DFT results

When NaLiH2S2 (space group Pm) is calculated with DFT (PBEsol), the computed direct band gap is 3.225 eV.
We ran r2SCAN meta-GGA on Pb5S2Se2Te (space group #12) and found that its average nearest-neighbor distance at the 6-coordinate Pb site is 3.091 Å.
When C6H16Cu2N2O12 (space group #2) (pressurized to 1 GPa) is calculated with HSE06+D3(BJ), the computed direct band gap is 0.741 eV.
We ran r2SCAN meta-GGA on halite (table salt) (biaxially strained by +0.75% in the (110) plane) and found that its electron band mass is 0.41 mₑ.
When Y5C (space group #166) ([1-100] axis strained by +2.4%, remaining dimensions unchanged) is calculated with MACE-MPA-0 (machine-learned potential), the strain energy is 5.150 meV atom⁻¹ and the uniaxial stress (+ tensile, − compressive) is 2.421 GPa.
When VCo5Al2 (space group R-3m) is calculated with BEEF-vdW (remark: doubtful: the run may have ended in a false, metastable or unconverged electronic or spin state), the total magnetic moment per atom is 0.12 μB/atom.
We ran HSEsol on Sr2AuAl (space group Amm2) and found that its electronic DOS in a window of about ±0.2 eV centered on the Fermi energy is 0.610 states/eV per atom, its mean Fermi speed is 4.890 10⁵ m/s, its VRH shear modulus G is 13.10 GPa, its Young's modulus (Voigt–Reuss–Hill average) is 34.85 GPa, its VRH Poisson's ratio is 0.330 and its v_L (polycrystal) is 3.119 km/s.
We ran PBEsol+SOC on Hf2MoSiC4 (space group P3m1) and found that its electronic DOS in a window of about ±0.2 eV centered on the Fermi energy is 0.367 states/eV per atom.
We ran HISS+SOC on ScVSb (space group #139) and found that its electronic DOS in a window of about ±0.2 eV centered on the Fermi energy is 0.471 states/eV per atom.
We ran HSE06 hybrid DFT on Cd5ZnSSe5 (space group #156) (biaxially strained by -3% in the (0001) plane) and found that its average volume per atom is 26.5 Å³/atom.
When Pb6STe5 (space group #12) (biaxially strained by +2% in the (010) plane) is calculated with r2SCAN meta-GGA, the unit cell dimension a is 24.12 Å, the unit-cell parameter b is 4.496 Å, the lattice parameter c is 8.046 Å, the ρ_calc is 7.724 g/cc, the mean NN distance is 3.190 Å and the minimum first-shell distance around S is 3.071 Å.
We ran PET-OMAD-S (machine-learned potential) on V6RhGa (space group #200) and found that its v_L (polycrystal) is 6.212 km/s, its S-wave velocity of the polycrystalline material is 3.212 km/s and its Debye characteristic temperature from elastic data is 453.8 K.
We ran SOGGA11 on Mn2Pt3Au3 (space group #47) and found that its electronic DOS in a window of about ±0.2 eV centered on the Fermi energy is 0.251 states/eV per atom, its spin polarisation of the electronic states near the Fermi level is 60.65 % and its maximum site-projected spin moment is 4.023 μB.
In experiments on Y3Fe5O12 (Ia-3d), the formation enthalpy is -4980 kJ/mol (cubic garnet, powder, 298 K, oxide melt drop solution calorimetry). When yttrium iron garnet (space group #230) is calculated with DFT (PBEsol) (remark: doubtful), the formation energy per atom is -2.16 eV atom⁻¹.
We ran HSE06 hybrid DFT on chalcostibite CuSbS2 (space group Pnma) (at 1.5 GPa) (remark: doubtful) and found that its electron band mass is 0.36 mₑ.
When TiSHBr (space group #160) (in the TiSHCl lattice) is calculated with rVV10, the electron band mass is 1.14 mₑ.
When AgC6F5 (space group Cmcm) (+1.12% shear strain between [001] and [100]) is calculated with G0W0+BSE, the E_X (lowest bright state) is 4.101 eV and the index of refraction at 589 nm (excitons included) is 1.833.
When RuPtP (space group #216) (biaxially strained by -0.5% in the (110) plane) is calculated with MGGAC, the computed band gap E_g is 0.00 eV.
We ran DFT (PBEsol) on PtSTe (space group #216) and found that its average volume per atom is 24.7 Å³/atom.
When ordered Zn0.25Hg0.75P2 (space group #12) (biaxially strained by -0.75% in the (100) plane) is calculated with r2SCAN+D3(BJ), the unit cell dimension a is 9.556 Å, the unit-cell parameter b is 6.524 Å, the lattice parameter c is 7.765 Å, the ρ_calc is 6.401 g/cc, the mean NN distance is 2.279 Å and the minimum first-shell distance around Hg is 2.474 Å.
When MgLa3Mn (space group Pm-3m) is calculated with WC, the electronic DOS in a window of about ±0.2 eV centered on the Fermi energy is 1.227 states/eV per atom.
When a sheet of PdNb2Se6 (on the lattice of PdNb2S6) is calculated with rev-vdW-DF2, the electron work function is 5.13 eV.
We ran DFT (PBEsol) on Au8In (space group I4/mmm) (-1.5% uniaxial strain along [110]) (remark: doubtful) and found that its electronic DOS in a window of about ±0.2 eV centered on the Fermi energy is 0.327 states/eV per atom.
We ran BEEF-vdW on RbLiGeF6 (space group #149) and found that its computed direct band gap is 5.828 eV.
We ran PET-OMat-S+D3(BJ) (machine-learned potential) on Be5STe4 (space group Imm2) (remark: without LO-TO splitting) and found that its highest-frequency Γ mode without LO–TO splitting is 569 1/cm.
We ran r2SCAN+D3(BJ) on chloranil (C6Cl4O2) (pressurized to 3 GPa) and found that its harmonic average of the effective mass of holes over crystal directions is 1.731 mₑ.
When CeNiSi (space group #194) is calculated with r2SCAN meta-GGA, the compression modulus is 109 GPa.
When RbCrTe2O8 (space group #147) is calculated with HSE06 hybrid DFT, the maximum site-projected spin moment is 2.842 μB.
When Ge2Si11C (space group #44) (pressurized to 6 GPa) is calculated with r2SCAN meta-GGA, the electronic DOS in a window of about ±0.4 eV centered on the Fermi energy is 0.044 states/eV per atom.
We ran r2SCAN meta-GGA on HgPb3S3Se (space group #160) and found that its formation energy per atom is -0.50 eV atom⁻¹.
In the lab, CdTeMoO6 (P-421m) shows a volume of 14.05 Å³/atom (diffraction). We ran r2SCAN+rVV10 on CdTeMoO6 (space group P21212) and found that its average volume per atom is 13.8 Å³/atom.
When CrIr5 (space group #65) (moments aligned in the same direction) is calculated with DFT-LDA, the total magnetic moment per atom is 0.14 μB/atom.